Simulation summary

1. klockmannite CuSe: DFT (PBEsol) atomic volume 19 A^3/atom [measured: volume 19.31 Å³/atom (diffraction)]
2. Li3Ag3PAs (P3m1), -0.5% uniaxial strain along [0001]: DFT (PBEsol) atomic volume 16 A^3/atom
3. Pb3C2Ge (I-4m2): PET-MAD-S 1.6 (machine-learned potential) atomic volume 23 A^3/atom
4. gallium aluminum arsenide (Ga5AlAs6) (P3m1): DFT (PBEsol) atomic volume 23 A^3/atom